Simulation summary

* PtPdNi2 [Cmmm]: hybrid DFT (HSE06) volume 13.7 Å³/atom
* ZrTaVSi6 [P2]: SCAN density of states within about 0.2 eV of the Fermi level 0.250 states/eV per atom
* BN [P63/mmc], started as NiAs type: GW (G0W0@PBE) calculated smallest direct gap 5.887 eV; vs experiment: BN (hexagonal (layered), P63/mmc): smallest direct gap 6.42 eV (film, 300 K, photocurrent excitation spectroscopy)
* V3Mo5 [P4/mmm], -1.5% equibiaxial strain in (001): SG4 volume 14.1 Å³/atom